First-principles data

Crystal  Space group  System  Method  Volume [Å³ per atom]  experiment
MgZr(BO$_3$)$_2$  C2/c, monoclinic  -  r2SCAN  9.0  -
Ti$_2$Zn$_3$Si  P6$_3$/mmc, hexagonal  -  r2SCAN  14.4  -
UReO$_6$  P-3, trigonal  -  r2SCAN  14.4  -
MoNi$_2$ZnP$_3$  P2$_1$/m, monoclinic  -  r2SCAN+rVV10  13.6  -
ScIn$_4$N$_5$  R3m, rhombohedral  -  r2SCAN  14.8  -
HfO$_2$  Pbcn, orthorhombic  -  r2SCAN+U  12.2  HfO2 (P21/c): volume 11.53 Å³/atom (diffraction)
FeAs  I4/mmm, tetragonal  -  r2SCAN+rVV10  18.8  FeAs (Pnma): volume 13.81 Å³/atom (diffraction)
V9TlSn2  P-3c1  -  r2SCAN  16.0  -
NiBe$_3$O  P-4m2, tetragonal  -  r2SCAN  8.2  -
Li2C2O4·6H2O  P-1  -  r2SCAN+rVV10  8.0  -
ScTaS$_4$  P2$_1$/c, monoclinic  NM calculation  r2SCAN+rVV10  20.6  -
TmCrGe  P4/nmm, tetragonal  -  r2SCAN  19.5  -